Computed values

nickel monoboride [Cmcm, orthorhombic] by WC => V/N 7.9 Å^3/atom; vs experiment: volume 8.02 Å³/atom (diffraction)
Al<sub>3</sub>Zr<sub>3</sub>C<sub>5</sub> [P6<sub>3</sub>/mmc, hexagonal], -4.5% (10-10) biaxial strain, out-of-plane dimension fixed by r2SCAN meta-GGA => calculated bandgap 0.00 eV; vs experiment: unstrained Al3Zr3C5 (P63/mmc): band gap 0 eV (metallic, no gap)
β-Ga2O3 [C2/m] by MACE-MPA-0 (machine-learned potential) => V/N 10.9 Å^3/atom; vs experiment: volume 10.44 Å³/atom (273 K, diffraction)
Ru<sub>3</sub>Mo [P3m1, trigonal], +2% strain applied along the [0001] axis by DFT (PBE) => calculated bandgap 0.00 eV
SnSi2Ge3 [P3m1], -0.5% biaxial strain in the (0001) plane by r²SCAN+rVV10 => V/N 23.4 Å^3/atom
MoZrSe<sub>4</sub> [P2/m, monoclinic] by DFT-LDA => density of states within about 0.2 eV of the Fermi energy 0.614 states/eV per atom
ordered Sn<sub>0.5</sub>Si<sub>0.5</sub>O<sub>2</sub> [P2, monoclinic], under biaxial strain of +0.8% in the (010) plane by DFT (PBEsol) => electron effective mass 0.46 m0
CuMgSSe [Pmm2, orthorhombic] by PET-OMat-S (machine-learned potential) => lowest zone-center optical phonon frequency (negative if imaginary) 75.97 cm⁻¹